| Formula | Space group | System | Method | Remark | Result | observed |
|---|---|---|---|---|---|---|
| Cu3Au-type PtCu3 | - | (110) plane strained biaxially by +2%, remaining dimensions unchanged | r2SCAN | doubtful | mean Fermi velocity 5.674 10⁵ m/s | - |
| PtBi | P63/mmc | at the lattice parameters of PtSb | HISS+SOC | doubtful | mean Fermi velocity 9.771 10⁵ m/s | - |
| RuSi | Fm-3m | - | PBEsol | doubtful | mean Fermi velocity 3.587 10⁵ m/s | - |
| Pd2CuGa | P4/mmm | -1.6% (001) biaxial strain | LDA | doubtful | mean Fermi velocity 5.646 10⁵ m/s | - |
| YbPd2Pt | P4/mmm | - | r2SCAN | doubtful | mean Fermi velocity 0.707 10⁵ m/s | - |
| Ba2IrAu | R3m | - | r2SCAN | - | mean Fermi velocity 2.275 10⁵ m/s | - |
| L12 Ni3Pt | Pm-3m | - | LDA | doubtful | mean Fermi velocity 2.297 10⁵ m/s | - |
| Ag2AuSn | P3m1 | - | LDA | doubtful | mean Fermi velocity 10.81 10⁵ m/s | - |
| RuIr3 | Pm-3m | at the lattice parameters of FeIr3 | HSE03 | doubtful | mean Fermi velocity 8.203 10⁵ m/s | - |
| HgIrLi2 | I4/mmm | - | PBEsol | doubtful | mean Fermi velocity 6.165 10⁵ m/s | - |
| Sc2ZrPd | P4/mmm | -0.5% (001) biaxial strain | optB86b-vdW | - | mean Fermi velocity 2.905 10⁵ m/s | - |
| AsTe | Cmcm | - | SCAN+rVV10 | doubtful | mean Fermi velocity 11.49 10⁵ m/s | - |
| SnNiIn2 | P3m1 | - | PBEsol | doubtful | mean Fermi velocity 7.272 10⁵ m/s | - |
| Eu2PBr | R-3m | -1% uniaxial strain along [11-20] | r2SCAN | - | mean Fermi velocity 0.548 10⁵ m/s; spin polarisation near the Fermi level 96.02 %; largest spin moment on one atom 6.517 μB | - |
| ZrTe2 | R-3m | - | r2SCAN | - | mean Fermi velocity 4.305 10⁵ m/s | - |
| L10-ordered FeAu | - | - | r2SCAN | doubtful | mean Fermi velocity 5.031 10⁵ m/s | - |
| PtGe | P63/mmc | - | MS2 | doubtful | mean Fermi velocity 8.165 10⁵ m/s | - |
| 3R-NbS2 | R3m | +1% uniaxial strain along [11-20] | LDA | - | mean Fermi velocity 2.531 10⁵ m/s; energy relative to the unstrained cell 0.945 meV/atom; uniaxial stress, positive in tension 1.612 GPa | - |
| Hf2Sn | I4/mmm | -1.5% (001) biaxial strain | MN15-L | - | mean Fermi velocity 3.421 10⁵ m/s | - |
| hcp Rh | P63/mmc | - | r2SCAN+rVV10 | doubtful | mean Fermi velocity 3.949 10⁵ m/s | - |
| Ba2ZnSn | Imm2 | - | HSE12s+SOC | - | mean Fermi velocity 2.783 10⁵ m/s | - |
| Au2CuSb | P4/mmm | on the lattice of Au2CuBi | AM05 | - | mean Fermi velocity 8.181 10⁵ m/s | - |
| Cu2SnSb | P-6m2 | - | OFR2 | doubtful | mean Fermi velocity 8.363 10⁵ m/s | - |
| HfAuCuIn | F-43m | at the lattice parameters of HfPdCuIn | r2SCAN | doubtful | mean Fermi velocity 7.479 10⁵ m/s | - |
| Nb2MoRu | P4/mmm | - | OFR2 | doubtful | mean Fermi velocity 3.826 10⁵ m/s | - |
| WNiCoCu | F-43m | - | MGGAC | - | mean Fermi velocity 3.371 10⁵ m/s; spin polarisation near the Fermi level 44.79 % | - |
| TaNi | Pm-3m | - | PBEsol | doubtful | mean Fermi velocity 3.476 10⁵ m/s | - |
| CaIn2Bi | P4/mmm | - | r2SCAN | doubtful | mean Fermi velocity 7.973 10⁵ m/s | - |
| AgCu | P4/mmm | - | r2SCAN | doubtful | mean Fermi velocity 12.39 10⁵ m/s | - |
| L12 Mn3Ge | Pm-3m | +0.8% biaxial strain in the (111) plane | r2SCAN | - | mean Fermi velocity 2.998 10⁵ m/s; spin polarisation near the Fermi level -35.79 %; largest spin moment on one atom 3.215 μB; energy relative to the unstrained cell 1.442 meV/atom; mean in-plane stress, positive in tension 2.254 GPa | unstrained Mn3Ge (Pm-3m): ordered moment = 0.87 μB (powder, for Mn, saturation magnetisation per Mn) |
| B2 IrAl | - | (111) plane strained biaxially by +1.5%, remaining dimensions unchanged | optB88-vdW | doubtful | mean Fermi velocity 3.524 10⁵ m/s | - |
| MgAg2Zn | P4/mmm | - | HISS | doubtful | mean Fermi velocity 12.99 10⁵ m/s | - |